Formula  Symmetry  System  lab value  Method  Remark  Result
RhAu3Hf2  P4mm  -  -  MACE-MPA-0 (machine-learned potential)  -  enthalpy of formation -0.7 eV atom⁻¹
Y2Ge2O7 (yttrium pyrogermanate)  C2/m  +2% biaxial strain parallel to (001)  -  HSE06  -  calculated band gap 5.8 eV
GaAs (gallium arsenide)  -  +4.5% shear, axes [001] and [110]  -  PBEsol  -  lowest optical phonon frequency at Γ (imaginary shown as negative) 255.7 cm^-1
Zn2AuHf  F-43m  -  -  PBEsol  -  enthalpy of formation -0.3 eV atom⁻¹
MgZrTeO6  P312  +3% biaxial strain in the (11-20) plane  -  PBEsol  without LO-TO splitting  highest optical phonon frequency at Γ 646 cm^-1
ZnHgCd2Se4  I-4  -  -  LDA  -  cell volume per atom 26 Å3/atom
CuFeN  P4/nmm  at 8 GPa  -  SevenNet-l3i5 (machine-learned potential)  without LO-TO splitting  highest optical phonon frequency at Γ 666 cm^-1
SnCd3SeTe3  R3m  -  -  r2SCAN+D3(BJ)  doubtful  conduction-band effective mass 0.24 m_0
F (fluorine)  C2/m  at 4.5 GPa  -  r2SCAN+D3(BJ)  without LO-TO splitting  highest optical phonon frequency at Γ 1033 cm^-1
TiGeSi  C2/m  -  -  PBEsol  -  electronic DOS in a window of about ±0.2 eV centered on the Fermi energy 0.516 states/eV per atom; ρ × λ (directional average) 9.666 10⁻¹⁶ Ω m²
SiP  P-3m1  -1% biaxial strain in the (0001) plane  unstrained SiP (Cmc21): band gap 1.71 eV  r2SCAN50  -  calculated band gap 3.1 eV
Ag2SrSe2  I4/mmm  -  -  MS0  -  enthalpy of formation -0.8 eV atom⁻¹
Ta3Co2Rh3  Cmmm  -  -  PBEsol  -  bulk modulus B 255 GPa
AlMg2CuS4  I-4  -  -  r²SCAN  -  cell volume per atom 20 Å3/atom
InSbTeSSe  Pm  -  -  LDA  -  calculated band gap 0.4 eV
AlB3P3As  Pm  -  -  HLE17  -  directional harmonic mean hole mass ⟨1/mh*⟩⁻¹ 0.401 m_0
AlBP2  Pmn21  -  -  r²SCAN  -  cell volume per atom 16 Å3/atom
PdTa  Pmma  -  -  HISS  -  calculated band gap 0.0 eV
ZrLaSbO6  P312  -  -  PET-MAD-S 1.6 (machine-learned potential)  -  lowest optical phonon frequency at Γ (imaginary shown as negative) 106.0 cm^-1; κl,avg (300 K) 6.257 W/(m·K); lattice thermal conductivity κ⊥ (normal to c) at 300 K 6.885 W/(m·K); c-axis phonon thermal conductivity κph at T = 300 K 5.001 W/(m·K); isotopically pure lattice thermal conductivity κ_pure at 300 K, averaged over x, y and z 6.283 W/(m·K)
Fe3VTa2  R-3m  -  -  PBEsol  -  isotropic aggregate VS 2.803 km s⁻¹; θD^el 398.4 K
Sc2C  P-3m1  -1% biaxial strain in the (0001) plane  -  r²SCAN  -  strain along the (0001) plane normal 0.186 %
Zr4SbC2As  P-6m2  -  -  PET-OMAD-S (machine-learned potential)  -  enthalpy of formation -1.0 eV atom⁻¹
Ba2CaAl  P4/mmm  -  -  PBEsol  -  electronic DOS in a window of about ±0.2 eV centered on the Fermi energy 0.910 states/eV per atom; ⟨vF⟩ 2.936 10⁵ m/s; G_VRH 11.04 GPa; Young's modulus (Voigt–Reuss–Hill average) 26.93 GPa; elastic stiffness coefficient c11 31.93 GPa; elastic stiffness coefficient c12 10.55 GPa
TlCdAsSe  R3m  -  -  LDA  -  elastic stiffness coefficient c44 15.25 GPa; VRH Poisson's ratio 0.350; longitudinal sound speed in the polycrystalline material 3.381 km s⁻¹; isotropic aggregate VS 1.624 km s⁻¹; θD^el 177.3 K
TiHf2S6  C2/m  -  -  r2SCAN+rVV10  -  D_calc 5.147 g/cc; average nearest-neighbour interatomic distance 2.478 Å; unit cell dimension a 13.21 Å; b-axis lattice constant 3.566 Å; length of lattice vector c 8.495 Å; β (conventional cell) 105.7 °
NiAl4Si  P4/mmm  on the lattice of PtAl4Si  -  r²SCAN  doubtful; without LO-TO splitting  highest optical phonon frequency at Γ 353 cm^-1
L21 SnPd2Zr  -  -  -  HSE06  -  cell volume per atom 18 Å3/atom
AlPtSi  P4/nmm  with the lattice vectors of PtGaSi  -  PBEsol  -  calculated band gap 0.0 eV
ZnV2O6 (zinc metavanadate)  C2  -  ZnV2O6 (C2/m): highest zone-centre phonon 914 cm⁻¹ (powder, Raman)  PBEsol  doubtful: this method may have relaxed the cell to another structure than the given one; without LO-TO splitting  highest optical phonon frequency at Γ 984 cm^-1
Pd5SbGe  P4/mmm  -  -  MACE-MPA-0 (machine-learned potential)  without LO-TO splitting  highest optical phonon frequency at Γ 224 cm^-1
RbSbF6 (rubidium hexafluoroantimonate)  Fm-3m  -  -  HSE06+BSE  -  binding energy of the lowest Q = 0 exciton 4.586 eV; EX (lowest bright state) 4.403 eV; BSE refractive index at 589 nm 1.350
zinc silicate phase II  -  at 6 GPa  -  r²SCAN  -  relative volume change -3.752 %